| crystal | symmetry | system | expt. | method | result |
|---|---|---|---|---|---|
| Co$_{10}$RhRu$_5$ | C222, #21 | - | - | optPBE-vdW | density of states N(E) averaged over approximately E$_F$ ± 0.4 eV 1.503 states/eV per atom; degree of spin polarisation around E$_F$ -0.67 %; largest local magnetic moment (spin contribution) 1.004 μB |
| beta-lead(II) oxide | - | external pressure of 1 GPa | PbO (Pbcm) at ambient pressure: volume = 19.30 Å³/atom (diffraction) | HSE06+D3 | average volume per atom 19.1 Å^3/atom |
| Nb$_3$TaTi | Fmm2, #42 | - | - | MACE-MPA-0 (machine-learned potential) | average volume per atom 18.0 Å^3/atom |
| Mo3Ru2Cu3 | R32 | - | - | r²SCAN | bulk modulus K 223 GPa |
| ordered Hf$_{0.5}$Ti$_{0.5}$Ag$_5$ | I4/mmm, #139 | - | - | MACE-MPA-0 (machine-learned potential) | average volume per atom 18.2 Å^3/atom |
| AgPSe | Pnma, #62 | -0.8% equibiaxial strain in (001) | - | LDA | density of states N(E) averaged over approximately E$_F$ ± 0.4 eV 0.141 states/eV per atom |
| BiLi | Pm-3m, #221 | - | BiLi (tetragonal, P4/mmm): density = 7.43 g/cm³ (X-ray) | r²SCAN | crystal density 7.707 g cm⁻³; mean distance to the closest neighbouring atom 3.115 Å; cell parameter a 3.597 Å; minimum Bi–neighbor distance d$_{min}$ 3.115 Å |
| Rb2K2Zn2SnSi | Amm2 | - | - | r²SCAN | electron effective mass m* 1.15 m0 |